RhCo3 (Cmmm) / DFT (PBE) / atomic volume 11.9 Å³/atom
TaRu3 (Pm-3m, cubic) / DFT-LDA / atomic volume 14.0 Å³/atom
H2ZrMoO6 (R-3, rhombohedral) / SevenNet-l3i5 (machine-learned potential) / atomic volume 9.4 Å³/atom
Cd4Pb2SeS5 (P3m1) / MACE-MPA-0+D3(BJ) (machine-learned potential) / atomic volume 29.0 Å³/atom
NdRe2Fe10 (Immm) / DFT (PBE) / atomic volume 13.4 Å³/atom
Cd4Te3Se (P-43m, cubic), biaxial ε_∥ = +3%, (111) plane / r2SCAN meta-GGA / atomic volume 34.8 Å³/atom
LiF (Fm-3m, cubic), pressurized to 10 GPa / DFT-LDA / atomic volume 6.8 Å³/atom; vs measured: LiF (Fm-3m) at ambient pressure: volume 8.17 Å³/atom (diffraction)
Tl2PbO3 (Cmcm, orthorhombic) / DFT (PBEsol) / atomic volume 19.2 Å³/atom
KLaTi2O6 (I-42m, tetragonal) / DFT (PBEsol) / atomic volume 11.8 Å³/atom
Sn2Cd4Se3Te3 (P3m1) / PET-OMAD-S (machine-learned potential) / atomic volume 33.9 Å³/atom
Ti2HfMoSi4 (Pmm2, orthorhombic) / r2SCAN meta-GGA / atomic volume 15.5 Å³/atom
SiO2 (C2/c, monoclinic), under uniaxial strain of -1.5% in the [100] direction / non-SCC DFTB (tight binding) / atomic volume 13.9 Å³/atom; vs measured: unstrained SiO2 (P3221): volume 12.56 Å³/atom (diffraction)
omeiite (OsAs2) / DFT (PBE) / atomic volume 17.5 Å³/atom; vs measured: volume 16.66 Å³/atom (298 K, diffraction)
In6AlN7 (C2/m, monoclinic) / SevenNet-l3i5 (machine-learned potential) / atomic volume 12.5 Å³/atom
TaCo7 (P4/mmm, tetragonal) / DFT (PBEsol) / atomic volume 11.1 Å³/atom
h-WO3 (P6/mmm, hexagonal) / DFT (PBEsol) / atomic volume 15.1 Å³/atom; vs measured: volume 14.99 Å³/atom (diffraction)